Calculated properties

BiCl12Cs4Sb in P-3m1 by DFT-PBE => average volume per atom 38.1 Å3/atom
1T-titanium diselenide by PBE+D3(BJ) => average volume per atom 20.5 Å3/atom; vs lab value: volume 21.80 Å³/atom (diffraction)
Pb3Ga8 in Immm by PET-OMat-S (machine-learned potential) => average volume per atom 23.4 Å3/atom
AgCu3O8 in Amm2 by PBE+D3(BJ) => average volume per atom 10.6 Å3/atom
Ag2Pb in Fm-3m by DFT-PBE => average volume per atom 25.9 Å3/atom
PtSn4 in Ccce, -0.75% biaxial strain in the (001) plane by AM05 => average volume per atom 23.1 Å3/atom; vs lab value: unstrained PtSn4 (Ccce): volume 23.39 Å³/atom (diffraction)
manganese telluride in Fm-3m by DFT-PBEsol (remark: not the ground state) => average volume per atom 22.0 Å3/atom; vs lab value: MnTe (P63/mmc): volume 24.89 Å³/atom (diffraction)
stishovite (SiO2) in P42/mnm by DFT-PBE => average volume per atom 8.0 Å3/atom; vs lab value: volume 7.75 Å³/atom (diffraction)
ordered Ge0.3Si0.7 in R3m by PET-OMAD-S (machine-learned potential) => average volume per atom 20.8 Å3/atom
In2O6SnZn in P-6m2 by MACE-MPA-0 (machine-learned potential) => average volume per atom 13.2 Å3/atom
AlInN3Sc in C2/m by DFT (LDA) => average volume per atom 10.6 Å3/atom
CsPbBrCl2 in P4/mmm, -3% biaxial strain in the (100) plane by DFT-PBEsol => average volume per atom 35.1 Å3/atom
B2 RuTi in Pm-3m by rSCAN => average volume per atom 14.4 Å3/atom; vs lab value: volume 14.47 Å³/atom (diffraction)
ilmenite-type silver bismuthate by DFT-r2SCAN => average volume per atom 14.7 Å3/atom; vs lab value: volume 14.81 Å³/atom (diffraction)
hafnium oxide in P-3m1 by PBE+D3(BJ) => average volume per atom 13.9 Å3/atom; vs lab value: HfO2 (P21/c): volume 11.53 Å³/atom (diffraction)
L10 CoPd by MACE-MPA-0 (machine-learned potential) => average volume per atom 13.4 Å3/atom
Cl4CoLi2 in Cmmm, +0.5% [010] uniaxial strain by DFT-PBEsol => average volume per atom 18.4 Å3/atom
4H-Ge in P63/mmc, +4.5% biaxial strain in the (0001) plane by Tersoff (force field) => average volume per atom 24.3 Å3/atom; vs lab value: unstrained Ge (Fd-3m): volume 22.64 Å³/atom (298 K, diffraction)
Ru2CoCu in Pmmm, -1.5% biaxial strain in the (001) plane by MACE-MPA-0 (machine-learned potential) => average volume per atom 12.5 Å3/atom
STeW in P-6m2 by PBE+D3(BJ) => average volume per atom 20.5 Å3/atom
MoSe2Te2W in P2_1/m, -0.8% isotropic strain within the (001) plane by PBE+D3(BJ) => average volume per atom 22.7 Å3/atom
CoNiSi6Ti in P3m1, +2% [11-20] uniaxial strain by DFT-PBE => average volume per atom 14.3 Å3/atom
Al3Cu in R-3m by SevenNet-0 (machine-learned potential) => average volume per atom 15.2 Å3/atom
full-Heusler NbFe2Al in Fm-3m by DFT-PBE => average volume per atom 13.0 Å3/atom
WSiC2 in P3m1 by DFT-r2SCAN => average volume per atom 11.5 Å3/atom
NbAs in I41md by DFT-r2SCAN => average volume per atom 17.6 Å3/atom; vs lab value: volume 17.39 Å³/atom (diffraction)
CMoNTi2W in Imm2 by DFT-PBE => average volume per atom 12.7 Å3/atom
Ge5Se4Te in C2/m, at 2 GPa by DFT-r2SCAN => average volume per atom 22.3 Å3/atom
Li7TaO6 in R3, -1.5% uniaxial strain along [0001] by MACE-MPA-0 (machine-learned potential) => average volume per atom 9.5 Å3/atom
cubic perovskite potassium nickel trifluoride in Pm-3m, -0.75% isotropic strain within the (001) plane by DFT-r2SCAN (remark: not the ground state) => average volume per atom 12.7 Å3/atom
Cl5Cs3Mg in I4/mcm by SevenNet-l3i5+D3(BJ) (machine-learned potential) => average volume per atom 34.7 Å3/atom
As4Mn4NaSc in C2/m by MACE-MPA-0 (machine-learned potential) => average volume per atom 16.5 Å3/atom